Simulation summary

When c-titanium(IV) sulfide is calculated with GFN1-xTB (tight binding), the average volume per atom is 18.8 Å3/atom. Experiment gives TiS2 (C2/m) a volume of 39.12 Å³/atom (diffraction).
We ran DD-r2SCANH on zinc-blende magnesium sulphide and found that its computed E_g^dir is 5.690 eV.
We ran AM05 on coloradoite (mercuric telluride) and found that its energy relative to the P63/mmc phase is -155.8 meV atom⁻¹.
When orthorhombic Cr2N4TiV [Pmmm] (pressurized to 2 GPa) is calculated with r2SCAN, the magnetic moment is 0.88 μB per atom.
We ran r2SCAN on monoclinic BCuSSe [Cc] (pressurized to 16 GPa) and found that its CBM effective mass is 0.41 m0.
We ran HSE06 on orthorhombic Mg3MoN4 [Pmn21] (remark: doubtful) and found that its CBM effective mass is 1.89 m0.
When monoclinic CrRu2 [C2/m] is calculated with PET-OMat-S (machine-learned potential), the average volume per atom is 13.1 Å3/atom.
When monoclinic Ag3P11 [Cm] (ε_biax = -1.5% in the (001) plane) is calculated with SCAN, the computed band gap is 0.99 eV.